compound & symmetry & case & method & volume [Å³/atom] & experiment \\
\hline
Au5AgAl & P4/mmm & - & PBEsol & 17.4 & - \\
AlW₂RuN₄ & P3m1, #156 & - & mBEEF & 11.3 & - \\
Ca3NAs & P63/mmc & - & LDA & 20.8 & Ca3NAs (Pnma): volume = 21.54 Å³/atom (diffraction) \\
2H-CuScO₂ & P6₃/mmc, #194 & at 5 GPa & r2SCAN & 12.4 & CuScO2 (P63/mmc) at ambient pressure: volume = 12.74 Å³/atom (290 K, diffraction) \\
Ba₄O₃F & Pm3̄m, #221 & - & SevenNet-0 (machine-learned potential) & 22.8 & - \\
Cs2MgPbSe4 & I-42m & - & SevenNet-l3i5 (machine-learned potential) & 36.7 & - \\
TaSr₂O₄ & I4/mmm, #139 & at 2 GPa & TM & 14.4 & - \\
ordered Cd₀.₈Mg₀.₂Se & R3̄m, #166 & - & HSE06 & 22.5 & - \\